Calculated properties

## wurtzite zinc oxide, [11-20] axis strained uniaxially by -0.5%
PBEsol results
remark: without LO-TO splitting
maximum zone-center phonon frequency (no LO-TO splitting): 534 1/cm
measured: unstrained ZnO (P63mc): highest zone-centre phonon 551.7 cm⁻¹ (single crystal, 10 K, inelastic neutron scattering)

## Hf2ZrSe6 in P-3m1, +1.6% biaxial strain in the (0001) plane
SevenNet-0+D3(BJ) (machine-learned potential) results
atomic volume: 24.7 A^3/atom

## ordered Ga1.5Al0.5O3 in R3, rhombohedral, ε_biax = +3% in the (0001) plane
MACE-MPA-0 (machine-learned potential) results
energy difference ΔE with respect to the unstrained lattice: 23.32 meV atom⁻¹
direction-averaged in-plane stress σip (positive for tension): 12.38 GPa

## Au7Zn in P2/m, +1.5% uniaxial strain along [010]
PBEsol results
lattice parameter a: 4.881 Å
b-axis lattice constant: 2.964 Å
cell parameter along the c axis: 9.437 Å
mass density: 17.95 g/cm3
average nearest-neighbor distance: 2.798 Å
shortest center-to-vertex distance in the Zn coordination polyhedron: 2.741 Å

## hafnium disulfide (HfS2), freestanding sheet, εxx = +4%, other strain components zero, x ∥ shortest lattice vector
PBE results
energy difference ΔE with respect to the unstrained lattice: 13.83 meV atom⁻¹
uniaxial stress as force per unit width (positive for tension): 2.868 N/m

## ScIn2Mn3O9 in P-3c1, trigonal
r2SCAN results
magnetic moment per atom: 0.00 μB per atom

## Gd3FeGaS7 in P6_3, hexagonal
PBE+U results
heat of formation: -1.75 eV/atom

## MoSSe, freestanding sheet
HSEsol results
computed bandgap: 2.24 eV

## Pd3Si2 in P-6m2, hexagonal
LAK results
remark: doubtful: it relaxed to a cell whose proportions differ from the given one's by over 8%
computed bandgap: 0.00 eV

## Ta2NbC3 in P-62m, hexagonal, pressure: 4 GPa
PBEsol results
density of states at the Fermi energy: 0.654 states/eV per atom

## YAg2 in P6/mmm, hexagonal
r2SCAN results
softest optical mode frequency at q = 0 (negative if unstable): 71.79 1/cm

## 2H-tungsten diselenide in P6_3/mmc, hexagonal
LDA+SOC results
atomic volume: 19.5 A^3/atom
measured: volume 20.26 Å³/atom (diffraction)

## ordered Ga0.2Al0.8P in Cm, monoclinic, ε_biax = -1% in the (001) plane
PET-OMAD-S+D3(BJ) (machine-learned potential) results
atomic volume: 19.7 A^3/atom

## ThDy in Pm-3m, cubic
PBEsol results
remark: not the ground state
heat of formation: 0.10 eV/atom

## delta-hafnium nitride
TPSS results
DOS near EF (about ±0.2 eV): 0.307 states/eV per atom
average Fermi velocity: 10.78 10⁵ m/s

## V9CoB6 in I4/m, tetragonal
PBE results
heat of formation: -0.63 eV/atom